Simulation summary

SnGeF4 [C2221]
functional: DFT-PBEsol
volume: 17 Å³/atom

rhombohedral InNaS2 [R-3m]
functional: DFT (LDA)
volume: 20 Å³/atom
experiment: volume = 20.76 Å³/atom (diffraction)

dhcp cobalt
functional: PET-OMat-S (machine-learned potential)
volume: 11 Å³/atom
experiment: Co (Fm-3m): volume = 11.13 Å³/atom (291 K, diffraction)

rhombohedral BiNi2Y2Sb [R3m]
functional: PET-OMat-S (machine-learned potential)
volume: 22 Å³/atom

zircon-type yttrium phosphate
functional: DFT-PBEsol
volume: 12 Å³/atom
experiment: volume = 11.94 Å³/atom (diffraction)

cubic TiSnSrBaO6 [F-43m]
functional: rigid-ion Morse (force field)
volume: 13 Å³/atom

post-perovskite calcium iridate
functional: LAK
volume: 12 Å³/atom
experiment: volume = 11.34 Å³/atom (diffraction)

rhombohedral Fe9ThGd2 [R3m]
functional: DFT-PBEsol
volume: 15 Å³/atom

cubic ordered Sn0.25Ge0.75Se [Pm-3m]
functional: DFT (LDA)
volume: 22 Å³/atom

β-hafnium nitride bromide
functional: DFT (LDA)
volume: 18 Å³/atom
experiment: HfNBr (Pmmn): volume = 21.12 Å³/atom (diffraction)

rock-salt LiCl [Fm-3m]
functional: DFT-PBEsol
volume: 16 Å³/atom
experiment: volume = 17.00 Å³/atom (diffraction)

Li4SeS3 [P3m1]
functional: DFT (LDA)
volume: 16 Å³/atom

MgZnO2 [R-3m]
functional: PET-OMAD-S+D3(BJ) (machine-learned potential)
volume: 9 Å³/atom

orthorhombic Sn2Zn6La2Ge [Amm2]
functional: DFT (r2SCAN)
volume: 21 Å³/atom

WMoS4 [Pmmn]
functional: MACE-MPA-0+D3(BJ) (machine-learned potential)
volume: 18 Å³/atom

orthorhombic Ga3PAsSb [Imm2]
functional: DFT-PBE
volume: 25 Å³/atom